DFT results

Within rev-vdW-DF2, a free-standing 2D crystal of InSe (indium selenide) (R3m) (1L) is found to have an electron affinity of 4.55 eV. In experiments on InSe (layered, R3m), the electron affinity is 4.45 eV (few layers).

Within PBE, neutral Vac_Sb (next to 1 Cd and 3 Sn) in CdSnSb2 (cadmium tin antimonide) (R3m) (periodic cell with 28 atoms) is found to have a density of states within about 0.4 eV of the Fermi level of 0.340 states/eV per atom.

The (001) surface of Ta (Im-3m) (16.4 Å film) was studied in PBE (remark: doubtful: it includes the strain energy of another functional's geometry), where its surface energy equals 2.53 J/m². Experiment gives Ta (bcc, Im-3m) a mean surface energy of 2.8 J/m².

A (010) slab of intermetallic NiCu2 (Immm) (thickness t = 10.6 Å) was studied in vdW-DF-cx, where its density of states within about 0.2 eV of the Fermi level equals 0.770 states/eV per atom.

Within PBEsol+D3, a sheet of BiSbSeTe2 (R3m) (2 layers) (remark: doubtful) is found to have an ionization potential of 4.63 eV.

The (010) surface of cotunnite-type CaH2 (Pnma) (8.9 Å film) was studied in HSE06@PBE, where its calculated smallest direct gap equals 4.333 eV.

Within MS2, a neutral Al vacancy (next to 1 As and 3 P) in Ga3Al3P5As (P1) (24-atom cell, from the pure elements) (remark: doubtful: it includes the strain energy of another functional's geometry) is found to have a formation energy of 5.12 eV.

Within PET-OMAD-S (machine-learned potential), intermetallic YNb2V4Sn6 (C222) is found to have a shear modulus (Hill average) of 77.45 GPa, a Young's modulus (Hill average) of 192.1 GPa, a highest zone-centre vibration of the computed cell of 271.8 cm⁻¹, an energy of mixing from YNb6Sn6 and YV6Sn6 in the P6/mmm structure of 16.43 meV/atom, a Poisson's ratio (Hill average) of 0.240 and a longitudinal speed of sound in a polycrystal of 5.315 km/s.

A (001) slab of Cu2S (copper sulfide) (P43212) (thickness t = 5.2 Å) was studied in r2SCAN, where its ionization potential equals 4.64 eV.

Neutral C_Ti in TiSiC2 (R3m) (pure-element reservoirs, 64-atom supercell) was studied in PBEsol, where its formation energy equals 3.92 eV.

Within PBEsol, a (111) slab of L12 Fe3Ge (thickness t = 6.2 Å) is found to have a mean distance to the nearest neighbour of 2.490 Å, a distance between the film's outermost nuclei of 4.519 Å and a shortest distance between two atoms of 2.477 Å.

Within vdW-DF-cx, Nb_Hf in HfSnS4 (hafnium tin sulfide) (P-3m1) (1/4 substitution) (remark: doubtful) is found to have a net spin moment of the cell of 0.939 μB and a largest spin moment on one atom of 0.540 μB.

Within PBE, a (110)-oriented film of intermetallic ReRh (roughly 10 Å in thickness, a {100} face of the cubic parent, outermost rhodium substituted with cobalt) is found to have a net magnetic moment of 0.17 μB per atom.

Within r2SCAN, a (10-11) slab of intermetallic Au2In3Sn (R-3m) (thickness t = 12.0 Å) (remark: doubtful: it includes the strain energy of another functional's geometry) is found to have a surface energy of 0.65 J/m².

The (110) surface of Fe4Ni (I4/m) (13.3 Å film) was studied in PBEsol, where its density of states within about 0.2 eV of the Fermi level equals 1.108 states/eV per atom, its spin polarisation near the Fermi level equals -56.84 % and its largest spin moment on one atom equals 2.925 μB.

A (11-20) slab of 2H-GaAs (thickness t = 4.1 Å) was studied in r2SCAN, where its electron affinity equals 3.68 eV. In the lab, GaAs (F-43m) shows an electron affinity of 4.07 eV (300 K).

Within MEAM (force field), the (111) surface of NiTi2 (Fm-3m) (16.9 Å film) is found to have a surface energy of 2.43 J/m².

Within PBEsol+D3(BJ), a (010) slab of Ga4InPSb4 (Cm) (thickness t = 6.4 Å) (remark: doubtful: the gap is so narrow that the bands may be crossed or inverted) is found to have a calculated smallest direct gap of 0.315 eV.

A (11-20) slab of ordered Ga0.5Al0.5N (P3m1) (thickness t = 4.8 Å) was studied in PET-OMat-S+D3(BJ) (machine-learned potential), where its surface energy equals 2.42 J/m².

A (110) slab of rutile HfO2 (thickness t = 13.8 Å) was studied in revPBE, where its ionization potential equals 7.19 eV.

Ni3RuGeSi (Pmn21) was studied in r2SCAN, where its energy of mixing from Ni4GeSi and Ru4GeSi in the Pmn21 structure equals -25.66 meV/atom.

A (010) slab of OsSbSe (P21/c) (thickness t = 12.6 Å) was studied in PBE0@PBE, where its calculated band gap equals 0.97 eV.

Within PBE, a (101) slab of cooperite (PtS) (thickness t = 9.2 Å) is found to have a calculated band gap of 0.32 eV. Experiment gives bulk PtS (P42/mmc) an optical gap of 0.8 eV (300 K, direct).

Within MACE-MPA-0 (machine-learned potential), a (010) slab of Al2GeSiO7 (Cm) (thickness t = 11.8 Å) is found to have a surface energy of 1.66 J/m².